First-principles data

With PET-OMAD-S (machine-learned potential), we obtain for hexagonal close-packed titanium an arithmetic mean of the Voigt and Reuss shear moduli of 47.70 GPa, a VRH Young's modulus of 124.8 GPa, a c11 of 174.6 GPa, a c12 of 79.12 GPa, a c13 of 69.03 GPa and a c33 of 195.6 GPa. Measurements on it find a shear modulus of 44 GPa (α (hcp), 293 K), a Young's modulus of 110 GPa (annealed), a C11 of 162.4 GPa (single crystal, 300 K), a C12 of 92 GPa (hcp, single crystal, 298 K), a C13 of 68 GPa (hcp, single crystal, 73 K) and a C33 of 180.7 GPa (single crystal). With GGA-PBEsol, we obtain for Hg4Se3Te (space group #156) (in the Cd4Se3Te lattice) an arithmetic mean of the Voigt and Reuss shear moduli of 12.34 GPa, a VRH Young's modulus of 34.39 GPa, a c11 of 70.90 GPa, a c12 of 49.00 GPa, a c13 of 39.85 GPa and a c33 of 83.04 GPa. Calculations on SrTi2SnO6 (space group #225) with SevenNet-0 (machine-learned potential) yield an arithmetic mean of the Voigt and Reuss shear moduli of 88.82 GPa, a VRH Young's modulus of 226.4 GPa, a c11 of 286.6 GPa, a c12 of 108.1 GPa and a c44 of 88.54 GPa. With PET-MAD-S 1.6 (machine-learned potential), we obtain for cubic zirconia an arithmetic mean of the Voigt and Reuss shear moduli of 132.8 GPa, a VRH Young's modulus of 337.4 GPa, a c11 of 569.1 GPa, a c12 of 83.71 GPa, a c44 of 86.53 GPa and an isotropic Poisson ratio (VRH) of 0.271. As measured, it has a Young's modulus of 200 GPa (cubic, ceramic, 293 K), a C11 of 410 GPa (cubic, single crystal), a C12 of 110 GPa (cubic, single crystal), a C44 of 60 GPa (cubic, single crystal, Y2O3-stabilised, 4-20 wt% Y2O3) and a Poisson's ratio of 0.32 (cubic, ceramic, cubic form). As measured, ZrO2 (monoclinic, P21/c) has a shear modulus of 97 GPa (polycrystal, extrapolated to zero porosity). With PBE+D3(BJ), we obtain for alpha-MgCl2 (space group R-3m) an arithmetic mean of the Voigt and Reuss shear moduli of 12.65 GPa, a VRH Young's modulus of 31.92 GPa, a c11 of 72.82 GPa, a c12 of 18.47 GPa and a c13 of 7.32 GPa. With r²SCAN, we obtain for zinc selenide (space group #216) (in the ZnS lattice) an arithmetic mean of the Voigt and Reuss shear moduli of 26.59 GPa, a VRH Young's modulus of 74.32 GPa, a c11 of 139.2 GPa, a c12 of 112.2 GPa and a c44 of 41.74 GPa. In experiments on unstrained ZnSe (F-43m), the shear modulus is 28.5 GPa (polycrystal) and the Young's modulus is 70.3 GPa (polycrystal, CVD material). In experiments on unstrained ZnSe (cubic, F-43m), the C12 is 49.8 GPa. In experiments on unstrained ZnSe (zinc blende, F-43m), the C44 is 39.2 GPa. In experiments on unstrained ZnSe (zincblende, F-43m), the C11 is 80.7 GPa (298 K). With PET-MAD-S 1.6 (machine-learned potential), we obtain for La2NP (space group R-3m) an arithmetic mean of the Voigt and Reuss shear moduli of 47.20 GPa, a VRH Young's modulus of 121.4 GPa, a c11 of 148.2 GPa, a c12 of 67.18 GPa, a c13 of 69.70 GPa and a c33 of 144.1 GPa. Calculations on alpha-quartz germanium dioxide (space group #154) with r²SCAN yield an arithmetic mean of the Voigt and Reuss shear moduli of 27.14 GPa, a VRH Young's modulus of 66.78 GPa, a c11 of 62.05 GPa, a c12 of 23.85 GPa and a c13 of 25.22 GPa. Experiment gives it a C11 of 68.1 GPa (single crystal, Brillouin scattering), a C12 of 25.1 GPa (single crystal, Brillouin scattering) and a C13 of 32 GPa (single crystal, Brillouin scattering). Experiment gives GeO2 (amorphous) a Young's modulus of 43.1 GPa. Experiment gives GeO2 (amorphous, vitreous) a shear modulus of 18.1 GPa (298 K). Calculations on MgMn2Se3 (space group #63) with PET-OMat-S (machine-learned potential) yield an arithmetic mean of the Voigt and Reuss shear moduli of 25.31 GPa, a VRH Young's modulus of 63.81 GPa, an isotropic Poisson ratio (VRH) of 0.260, a polycrystalline longitudinal elastic wave velocity v_l of 3.953 km s⁻¹, a transverse sound velocity v_t of the polycrystalline aggregate of 2.250 km s⁻¹ and a Debye temperature from elastic constants of 271.9 K. Calculations on InGa2As2Sb (space group #44) with GGA-PBEsol (remark: doubtful) yield an arithmetic mean of the Voigt and Reuss shear moduli of 31.92 GPa, a VRH Young's modulus of 80.76 GPa, an isotropic Poisson ratio (VRH) of 0.265, a H_V (empirical estimate) of 4.820 GPa, a polycrystalline longitudinal elastic wave velocity v_l of 4.247 km s⁻¹ and a transverse sound velocity v_t of the polycrystalline aggregate of 2.401 km s⁻¹. With SevenNet-l3i5+D3(BJ) (machine-learned potential), we obtain for Sn2GeSiO8 (space group #65) an arithmetic mean of the Voigt and Reuss shear moduli of 113.6 GPa and a VRH Young's modulus of 289.8 GPa. With SevenNet-l3i5 (machine-learned potential), we obtain for Mn2NiGaN (space group #123) an arithmetic mean of the Voigt and Reuss shear moduli of 63.19 GPa, a VRH Young's modulus of 158.8 GPa, a c11 of 388.5 GPa, a c12 of 21.42 GPa, a c13 of 11.11 GPa and a c33 of 180.4 GPa.